Simulation summary

## Li2CdSiS4 (I-4, no. 82)
r2SCAN results
theoretical widest gap near the Fermi level: 3.742 eV
theoretical gap between filled and empty levels: 3.742 eV
experiment: Li2CdSiS4 (Pmn21): band gap = 3.76 eV

## YCu4P2(001) slab (P4_2/mnm, no. 136), 9.4 Å thin film
r2SCAN results
density of states within about 0.2 eV of the Fermi level: 0.337 states/eV per atom

## CrRuIrGa, (110)-cut slab, ~10 Å thick, outermost Cr replaced by Mo
v2-sregTM results
net magnetic moment: 0.33 μB/atom

## Y3Sc2In2N7 (Imm2, no. 44), lead substitutional on indium (Pb_In) (site 2 of 2), substitution level 1/4
HSE06 results
theoretical widest gap near the Fermi level: 1.467 eV
theoretical gap between filled and empty levels: 0.000 eV